DFT results

- NiAg2 [I4/mmm]: BEEF-vdW softest optical mode frequency at q = 0 (negative if unstable) 97.43 1/cm
- BaSrAl4S4Se4 [C222]: DFT (r2SCAN) (remark: doubtful) average electron effective mass 0.69 m0
- Ta2WCu [Fm-3m]: rMS-RPBEl mean atomic volume 16.0 Å3/atom
- PbWF6 [Fm-3m]: DFT (LDA) (remark: doubtful: the average over energy may be far from the value at the Fermi level itself, and can even change the other way) density of states within about 0.2 eV of the Fermi energy 1.888 states/eV per atom
- tetradymite (Bi2Te2S) [R-3m]: GW (G0W0@HSE06) calculated smallest valence-to-conduction band gap at the same k-point 0.813 eV [expt.: band gap = 0.22 eV (polycrystal, from the Seebeck coefficient against temperature)]
- NiAs-type AlAs [P63/mmc], +2.4% biaxial strain in the (0001) plane, other dimensions held: DFT (r2SCAN) (remark: without LO-TO splitting) maximum zone-center phonon frequency (no LO-TO splitting) 402 1/cm [expt.: unstrained AlAs (zinc blende, F-43m): highest zone-centre phonon = 363 cm⁻¹ (Raman)]
- InAl2GaAsP3 [Pm]: PET-MAD-S 1.6 (machine-learned potential) (remark: without LO-TO splitting) maximum zone-center phonon frequency (no LO-TO splitting) 421 1/cm
- Ga4NP2Sb [P3m1], ε_[1-100] = -2%, uniaxial: MACE-MPA-0 (machine-learned potential) (remark: without LO-TO splitting) maximum zone-center phonon frequency (no LO-TO splitting) 480 1/cm
- Ca2AgSi [Fm-3m]: DFT-PBEsol elastic stiffness constant C44 40.68 GPa, unscreened plasma energy averaged over polarisation directions 4.220 eV, ρ_0λ averaged over transport directions 16.01 10⁻¹⁶ Ω m², ν_VRH 0.310
- TaNb2N3 [P31m]: DFT-PBEsol formation enthalpy -0.88 eV per atom
- Sc2Te2Se [Cc]: DFT-PBEsol B_0 57 GPa
- β1-Cu3Al [Fm-3m], +1% biaxial strain in the (111) plane: PET-OMat-S (machine-learned potential) (remark: without LO-TO splitting) maximum zone-center phonon frequency (no LO-TO splitting) 288 1/cm
- Pb2SnSeS2 [C2/c]: MACE-MPA-0 (machine-learned potential) softest optical mode frequency at q = 0 (negative if unstable) -95.39 1/cm
- Nb3Ru [Fm-3m], at p = 5 GPa: hybrid DFT (HSE06) density of states within about 0.2 eV of the Fermi energy 0.454 states/eV per atom, average band velocity magnitude at E_F 6.481 10⁵ m/s
- YAuAg [Cmcm]: PET-OMat-S (machine-learned potential) (remark: without LO-TO splitting) maximum zone-center phonon frequency (no LO-TO splitting) 151 1/cm
- ordered Ga0.4Al0.6N [I4/mmm], sheared by +3.6% between the [110] and [001] axes: DFT (r2SCAN) strain energy 10.14 meV/atom, shear stress τ 10.31 GPa